HSEsol run on CsTa₃O₆(SeO₃)₂ (space group P3̄m1) finished: a-axis lattice constant = 5.509 Å, unit cell dimension c = 10.625 Å [measured: a = 5.515, c = 10.571 Å (293 K, diffraction)]
revTPSS run on YNiGe₃ (space group Cmmm) finished: a-axis lattice constant = 4.051 Å, cell length b = 21.477 Å, unit cell dimension c = 4.036 Å [measured: a = 4.06, b = 21.529, c = 4.063 Å (SmNiGe3-type orthorhombic, powder XRD, on the paper's own axes)]
SCAN run on niggliite (PtSn) finished: a-axis lattice constant = 4.113 Å, unit cell dimension c = 5.415 Å [measured: a = 4.1, c = 5.43 Å (NiAs type)]
PBEsol run on β-NaFeO2-type lithium gallium sulfide finished: a-axis lattice constant = 6.503 Å, cell length b = 7.838 Å, unit cell dimension c = 6.210 Å [measured: a = 6.513, b = 7.863, c = 6.218 Å (orthorhombic Pna21, single crystal, X-ray diffraction, on the paper's own axes)]
revTPSS run on rock-salt RbI (space group Fm-3m) finished: a-axis lattice constant = 7.478 Å [measured: a = 7.342 Å (fcc, 298 K)]
optB86b-vdW run on Cu4O3 (space group I41/amd) finished: a-axis lattice constant = 5.850 Å, unit cell dimension c = 9.869 Å [measured: a = 5.837, c = 9.932 Å]
revPBE+D3 run on NaIn(TeO₃)₂ (space group Pbca) finished: a-axis lattice constant = 8.157 Å, cell length b = 13.672 Å, unit cell dimension c = 10.794 Å [measured: a = 8.265, b = 13.568, c = 10.673 Å (298 K, diffraction, on the paper's own axes)]
BLYP run on CdSc2S4 (space group Fd-3m) finished: a-axis lattice constant = 10.984 Å [measured: a = 10.733 Å (spinel)]
PBEsol run on orthorhombic germanium monoselenide finished: a-axis lattice constant = 10.684 Å, cell length b = 3.845 Å, unit cell dimension c = 4.298 Å [measured: a = 10.828, b = 3.834, c = 4.382 Å (orthorhombic Pnma, 300 K, Pnma setting, powder XRD, on the paper's own axes)]
vdW-DF3-opt2 run on rhombohedral perovskite cesium germanium tribromide finished: a-axis lattice constant = 7.806 Å, unit cell dimension c = 9.738 Å [measured: a = 7.899, c = 9.998 Å (powder X-ray diffraction)]
vdW-DF-cx run on wurtzite copper(I) hydride finished: a-axis lattice constant = 2.829 Å, unit cell dimension c = 4.532 Å [measured: a = 2.899, c = 4.623 Å (wurtzite)]
revPBE+D3 run on Rb2TeI6 (space group Fm-3m) finished: a-axis lattice constant = 11.602 Å
PBE+D3 run on spinel-type potassium zinc cyanide finished: a-axis lattice constant = 12.523 Å [measured: a = 12.5 Å (spinel)]
PBEsol run on RbCuZrSe₃ (space group Cmcm) finished: a-axis lattice constant = 3.860 Å, cell length b = 15.178 Å, unit cell dimension c = 10.075 Å [measured: a = 3.895 Å (single crystal, 293 K, single-crystal X-ray diffraction, on the paper's own axes)]
vdW-DF-cx run on barite (barium sulfate) finished: a-axis lattice constant = 8.867 Å, cell length b = 5.416 Å, unit cell dimension c = 7.139 Å [measured: a = 8.884, b = 5.458, c = 7.153 Å (diffraction, on the paper's own axes)]
r2SCAN0 run on NaSmP₂S₆ (space group P2₁/c) finished: a-axis lattice constant = 11.708 Å, cell length b = 7.338 Å, unit cell dimension c = 11.108 Å, β = 111.69 degrees
r2SCAN+D3 run on Ba5(BO3)3F (space group Pnma) finished: a-axis lattice constant = 7.585 Å, cell length b = 14.749 Å, unit cell dimension c = 10.282 Å [measured: a = 7.608, b = 14.83, c = 10.287 Å (293 K, diffraction, on the paper's own axes)]
r2SCANh run on TaCl4 (space group C2/m) finished: a-axis lattice constant = 12.251 Å, cell length b = 6.775 Å, unit cell dimension c = 8.409 Å, β = 131.31 degrees [measured: a = 11.898, b = 6.775, c = 8.145 Å (diffraction cell quoted from ICSD 402406, on the paper's own axes)]
optB86b-vdW run on rock-salt LaP (space group Fm-3m) finished: a-axis lattice constant = 6.018 Å [measured: a = 6.013 Å (diffraction)]
B3LYP run on Ce2O3 (space group P-3m1) finished: a-axis lattice constant = 3.895 Å, unit cell dimension c = 6.222 Å [measured: a = 3.888, c = 6.062 Å (hexagonal)]
r2SCAN+D3 run on monoclinic chromium monosulfide (remark: D3 may have made this false) finished: a-axis lattice constant = 3.745 Å, cell length b = 5.857 Å, unit cell dimension c = 6.006 Å, β = 99.75 degrees
optB86b-vdW run on SrMn2As2 (space group P-3m1) finished: a-axis lattice constant = 4.180 Å, unit cell dimension c = 7.207 Å [measured: a = 4.306, c = 7.315 Å (X-ray diffraction)]
LAK run on In4Te3 (space group Pnnm) (remark: it relaxed far from the starting structure) finished: a-axis lattice constant = 13.447 Å, cell length b = 17.299 Å, unit cell dimension c = 4.521 Å [measured: a = 12.749 Å (single crystal, single-crystal X-ray diffraction, on the paper's own axes)]
MS2 run on AlBr3 (space group P21/c) (remark: it relaxed far from the starting structure) finished: a-axis lattice constant = 7.468 Å, cell length b = 10.219 Å, unit cell dimension c = 8.735 Å, β = 94.51 degrees
B3LYP run on cubic cesium silver indium chloride finished: a-axis lattice constant = 10.794 Å [measured: a = 10.47 Å (cubic double perovskite (elpasolite), 300 K, powder XRD)]
PBE run on HoRh (space group Pm-3m) finished: a-axis lattice constant = 3.409 Å [measured: a = 3.377 Å (CsCl type, 298 K)]
rev-vdW-DF2 run on Bi7O5F11 (space group C2) finished: a-axis lattice constant = 13.533 Å, cell length b = 5.568 Å, unit cell dimension c = 9.234 Å, β = 95.84 degrees [measured: a = 13.524, b = 5.529, c = 9.189 Å (293 K, powder X-ray diffraction, on the paper's own axes)]
vdW-DF3-opt2 run on rhombohedral bismuth(III) selenide (space group R3̄m) finished: a-axis lattice constant = 4.167 Å, unit cell dimension c = 28.677 Å [measured: a = 4.14, c = 28.59 Å]
PBEsol run on thallous oxide (space group R3̄m) finished: a-axis lattice constant = 3.505 Å, unit cell dimension c = 37.847 Å [measured: a = 3.516, c = 37.84 Å (anti-CdI2 polytype, rhombohedral)]
optB86b-vdW run on zirconium dodecaboride (space group Fm3̄m) finished: a-axis lattice constant = 7.401 Å [measured: a = 7.423 Å (cubic)]
PBEsol run on alpha-tellurium dioxide finished: a-axis lattice constant = 4.837 Å, unit cell dimension c = 7.470 Å [measured: a = 4.805, c = 7.609 Å (tetragonal, distorted rutile)]
revPBE run on CaB₃O₃(OH)₅·4H₂O (space group P2₁/c) (remark: it relaxed far from the starting structure) finished: a-axis lattice constant = 8.550 Å, cell length b = 12.715 Å, unit cell dimension c = 10.959 Å, β = 112.81 degrees